DFT results

Crystal	Space group	System	Theory	Remark	Result	lab value
fluorite-type CoSi2	No. 225	at 5 GPa	GFN1-xTB (tight binding)	-	lowest zone-center optical phonon frequency (negative if imaginary) 335.4 cm-1	-
alpha-PbO2-type O2Sn	No. 60	-	DFT (PBE)	-	density 6.742 g cm⁻³; avg. NN distance r_NN 2.066 Å; a-axis lattice constant 4.794 Å; b-axis length 5.830 Å; c 5.312 Å; Sn-site bond length averaged over the 6 nearest neighbours 2.098 Å	a = 4.714, b = 5.727, c = 5.214 Å (powder, X-ray diffraction, on the paper's own axes); O2Sn (cassiterite, P42/mnm): density = 7 g/cm³ (synthetic)
Al3AsSe3	No. 160	-	DFT (PBEsol)	doubtful	electronic density of states near the Fermi level (within about 0.2 eV) 0.428 states/eV per atom	-
KLaHfRuO6	F-43m	-	MACE-MPA-0 (machine-learned potential)	without LO-TO splitting	highest Γ-point phonon frequency 777 cm-1	-